Calculated properties

Calculations on rhombohedral LuLa5O9 (No. 146) with hybrid DFT (HSE06) yield a computed E_gap of 5.44 eV.
With DFT (PBE), we obtain for orthorhombic GaCr3B4 (No. 47) (under biaxial strain of +3.6% in the (001) plane, other dimensions fixed) a computed E_gap of 0.00 eV.
Calculations on orthorhombic Zn2NBr (No. 62) (under biaxial strain of +2.4% in the (100) plane, other dimensions fixed) with DFT (PBE) yield a computed E_gap of 1.76 eV. As measured, unstrained Zn2NBr (Pna21) has a band gap of 3.28 eV.
With HSE06@PBE, we obtain for zincblende ZnTe a computed E_gap of 1.90 eV. As measured, it has a band gap of 2.3 eV (zincblende).
Calculations on trigonal Zn2Cd4SSe5 (No. 156) ((0001) biaxial strain, ε = -1.5%) with DFT (PBEsol) yield a computed E_gap of 0.55 eV.
With WC, we obtain for antifluorite Li2S (Fm-3m) (-2% biaxial strain in the (001) plane) a computed E_gap of 3.20 eV.
Calculations on cubic ordered Ge0.5Si0.5O2 (No. 216) with PBE0@PBE yield a computed E_gap of 6.78 eV.
With DFT (PBEsol), we obtain for monoclinic WGePbO6 (No. 3) a computed E_gap of 3.39 eV.
With DFT (PBEsol), we obtain for a sheet of Mg4I5Br3 a computed E_gap of 3.69 eV.
Calculations on trigonal ZrTe2 (No. 164) (3 GPa) with hybrid DFT (HSE06) yield a computed E_gap of 0.00 eV.
With DFT (PBEsol), we obtain for SrZrO2Se (P4/mmm) a computed E_gap of 1.80 eV.
Calculations on tetragonal RuNbSr2O6 (No. 127) with HSEsol yield a computed E_gap of 0.00 eV.
With HSE06@PBE, we obtain for tetragonal Al2YLuO6 (No. 123) a computed E_gap of 4.79 eV.
With DFT (PBE), we obtain for monoclinic IrCS4 (No. 14) (-1.5% [100] uniaxial strain) a computed E_gap of 0.00 eV.
With PBE0@PBE, we obtain for monoclinic SnO2 (No. 9) a computed E_gap of 4.51 eV. As measured, SnO2 (phase not stated) has a band gap of 3.6 eV (macroscopic bulk).
With DFT (r2SCAN), we obtain for tetragonal SrO2 (No. 139) a computed E_gap of 3.50 eV.
Calculations on KScCd2F8 (Cm) (+0.75% uniaxial strain along [010]) with rev-vdW-DF2 yield a computed E_gap of 3.51 eV.
Calculations on Sc2O3 (R-3c) with DFT-LDA yield a computed E_gap of 4.12 eV. As measured, Sc2O3 (cubic, Ia-3) has a band gap of 6.0 eV.
With HSE06@PBE, we obtain for rhombohedral AlBP2 (No. 160) a computed E_gap of 1.18 eV.
Calculations on cubic Ti2SrPbO6 (No. 225) with HSEsol yield a computed E_gap of 3.08 eV. As measured, Pb0.5Sr0.5TiO3 (alloy) has an optical gap of 3.55 eV (film).
Calculations on orthorhombic GeO2 (No. 20) with HSEsol yield a computed E_gap of 5.08 eV. When GeO2 (rutile, P42/mnm) is measured, the band gap is 4.68 eV (10 K, optical absorption).
Calculations on rhombohedral InLiTe2 (No. 166) with DFT (PBEsol) yield a computed E_gap of 0.00 eV. Experimentally, InLiTe2 (chalcopyrite, I-42d) has a band gap of 1.46 eV.
With PBE+rVV10L, we obtain for orthorhombic Ta3HfO8 (No. 47) a computed E_gap of 0.00 eV.
Calculations on rhombohedral ordered CdS0.6Se0.4 (No. 160) with SCAN yield a computed E_gap of 1.06 eV.
Calculations on trigonal ordered In0.5Ga0.5N (No. 156) (-1% [11-20] uniaxial strain) with PBE0@PBE yield a computed E_gap of 1.93 eV. In the lab, In0.5Ga0.5N (alloy, wurtzite, P63mc) shows a band gap of 1.75 eV (film, 295 K, optical absorption).
Calculations on monoclinic GaInO3 ((001) biaxial strain, ε = +0.8%) with DFT (PBEsol) yield a computed E_gap of 1.49 eV. As measured, unstrained GaInO3 (β-Ga2O3 type, C2/m) has a band gap of 3.3 eV (approximate).
With hybrid DFT (HSE06), we obtain for cubic BAs a computed E_gap of 1.88 eV. As measured, it has a band gap of 1.82 eV (cubic (zinc blende), single crystal, 300 K, UV-visible absorption).
Calculations on rhombohedral TaNa2NO6 (No. 155) with mBJ yield a computed E_gap of 4.05 eV.
Calculations on a sheet of InGaS2 with HSE06@PBE yield a computed E_gap of 2.73 eV.
Calculations on corundum-type In2O3 (No. 167) ((0001) biaxial strain, ε = -0.8%) with HSE06@PBE yield a computed E_gap of 2.70 eV. In experiments on unstrained In2O3 (corundum (α), R-3c), the optical gap is 3.7 eV.
With PBE+D3(BJ), we obtain for rhombohedral Zn2AsBr (No. 166) a computed E_gap of 0.00 eV.
With DFT (PBEsol), we obtain for B20 MnSi (P213) a computed E_gap of 0.00 eV. In the lab, it shows a band gap of 0 eV (a metal, no gap).